Q: What does PBEsol give for HfZr2S6 (space group Immm, #71)?
A: The density is 5.205 g/cm³, the mean distance to the nearest neighbour is 2.661 Å, the lattice constant a is 4.377 Å, the lattice constant b is 6.174 Å, the lattice constant c is 13.06 Å and the mean distance from the S site to its 4 nearest neighbours is 2.674 Å.

Q: What does PBEsol give for an atomically thin sheet of Sb2SeTe2 (-1.5% uniaxial strain along the shortest lattice vector) (remark: doubtful)?
A: The ionization energy is 4.9 eV.

Experiment gives NbNO (P21/c) an optical gap of 2.1 eV (at an unstated temperature, on a film).
Task: estimate the PBE result for baddeleyite-type NbNO.
Answer: calculated band gap 1.6 eV

Q: What does PBE give for Li2CaMgP2O8 (space group P-3, #147) (remark: without LO-TO splitting)?
A: The highest zone-center phonon is 1072 cm⁻¹.

When Al1.5Ga0.5O3 (alloy, R-3c) is measured, the band gap is 7.88 eV (film, XPS energy-loss onset).
Q: What does LDA give for ordered Al1.5Ga0.5O3 (space group R-3, #148)?
A: The calculated band gap is 4.8 eV.

Q: What does PBEsol give for AlBN2 (space group R3m) (-2% biaxial strain in the (0001) plane)?
A: The strain normal to the (0001) plane is 0.599 %.

Task: estimate the PBEsol result for K3As5O9 (space group P31m, #157).
Answer: volume 20 Å³ per atom

Experiment gives CaMnO3 (perovskite, Pnma) at ambient pressure an ordered moment of 2.7 μB (for Mn, 97% of Mn as Mn4+).
Task: estimate the LDA result for cubic perovskite CaMnO3 (at 2.5 GPa).
Answer: largest spin moment on one atom 2.102 μB

Task: estimate the PBE result for RuCoSi4 (space group P4/mmm, #123) (at 8 GPa).
Answer: change in volume -4.089 %

Q: What does HSE06@PBE give for Cs2NaAuCl6 (space group I4/mmm, #139) (biaxial ε∥ = +1.2%, (110) plane)?
A: The calculated band gap is 2.2 eV.

Task: estimate the GFN1-xTB (tight binding) result for ordered W0.5Mo0.5S2 (space group P-6m2, #187) (biaxial ε∥ = +1.2%, (0001) plane) (remark: doubtful: it relaxed to a cell whose proportions differ from the given one's by over 8%).
Answer: electron effective mass 0.81 electron masses

Q: What does PBEsol give for LiNbO3 (space group P2_1/c, #14)?
A: The shortest distance from Li to its first shell of neighbours is 1.903 Å and the longest distance from Li to its first shell of neighbours is 2.257 Å.

Q: What does PBE give for an atomically thin sheet of MoReSe4 (+0.75% uniaxial strain along the shortest lattice vector)?
A: The density of states within about 0.2 eV of the Fermi level is 0.502 states/eV per atom, the energy relative to the unstrained cell is 0.381 meV/atom and the uniaxial stress, positive in tension is 0.608 N/m.

Task: estimate the MACE-MPA-0 (machine-learned potential) result for ordered SnS1.25Se0.75 (space group R3m, #160).
Answer: elastic constant C44 20.11 GPa, Poisson's ratio (Hill average) 0.233, longitudinal speed of sound in a polycrystal 3.686 km/s, transverse speed of sound in a polycrystal 2.175 km/s and elastic Debye temperature 244.1 K

Q: What does MACE-MPA-0 (machine-learned potential) give for Mg2GeO2S2 (space group Cm, #8) (biaxial ε∥ = +2.4%, (001) plane)?
A: The energy relative to the unstrained cell is 6.477 meV/atom and the mean in-plane stress, positive in tension is 2.625 GPa.

Q: What does PBE+D3(BJ) give for Cd2AsI (space group P3m1, #156)?
A: The lowest optical phonon at the zone centre (negative if imaginary) is 26.89 cm⁻¹.

Task: estimate the WC result for La2CoIn5Ga5 (space group I-4m2, #119) (remark: doubtful: it includes the strain energy of another functional's geometry).
Answer: formation energy -0.3 eV per atom

Task: estimate the BLYP result for MgZn2O3 (space group P3m1, #156) (ordered P3m1 structure with 33% unlike-atom pairs).
Answer: energy relative to the P3m1 order with 17% unlike pairs -2.739 meV/atom

Q: What does LDA give for ordered In0.625Ga0.375Se (space group P3m1, #156) (+1.2% [0001]/[1-100] shear strain)?
A: The energy relative to the unstrained cell is 0.114 meV/atom and the shear stress is 0.115 GPa.

Q: What does PBEsol give for Ba3Hf3Al2 (space group P-4m2, #115)?
A: The density of states within about 0.2 eV of the Fermi level is 1.238 states/eV per atom.

Task: estimate the PBE result for Ni4Si3Ge (space group Pm).
Answer: density of states within about 0.2 eV of the Fermi level 0.299 states/eV per atom

Task: estimate the r2SCAN result for ordered Mg0.5Cd0.5Sn0.5Ge0.5O3 (space group R3, #146) (uniaxial strain ε = -1% along [1-100]).
Answer: electron effective mass 0.26 electron masses

Task: estimate the PBE result for HfTaV4 (space group R-3m, #166) (biaxially strained by -4.5% in the (11-20) plane, cell otherwise fixed).
Answer: calculated band gap 0.0 eV

Q: What does LDA give for Pt2IrNiSi4 (space group Pm, #6) (remark: doubtful: it includes the strain energy of another functional's geometry)?
A: The formation energy is -0.7 eV per atom.